* Heusler Co2MnSi (space group Fm-3m, cubic): DFT (PBEsol) ΔEf -0.5 eV/atom; vs expt.: formation enthalpy -169.6 kJ/mol, or -0.4394 eV/atom (powder, 298 K, high-temperature direct synthesis calorimetry)
* Co3Sn2S2 (space group R-3m, rhombohedral): PBE0 ΔEf -0.3 eV/atom
* orthorhombic Bi2S3: r2SCAN+D4 polycrystalline shear modulus G 17.4 GPa, polycrystalline Young's modulus E 44.6 GPa, isotropic Poisson's ratio 0.280, elastic modulus C11 39.2 GPa, elastic modulus C12 20.7 GPa, elastic modulus C13 17.2 GPa; vs expt.: Young's modulus 41.5 GPa
* ureyite (NaCrSi2O6): r2SCAN meta-GGA ΔEf -2.8 eV/atom
* rock salt MgS (space group Fm-3m, cubic): revPBE+D3 bulk elastic modulus 84 GPa; vs expt.: bulk modulus 78.9 GPa
* 1T-TiTe2 (space group P-3m1, trigonal): r2SCAN0 lattice constant a 3.802 Å, unit-cell edge length c 6.961 Å; vs expt.: a = 3.79, c = 6.45 Å (CdI2 type)
* β-FeB (space group Pnma): BLYP net magnetic moment μ 0.6 μ_B/atom; vs expt.: saturation moment per atom 0.56 μB (FeB type, bulk magnetic measurements)
* MnBr2 (space group P-3m1, trigonal): r2SCAN+D4 lattice constant a 3.842 Å, unit-cell edge length c 6.312 Å; vs expt.: a = 3.868 Å (CdI2 type)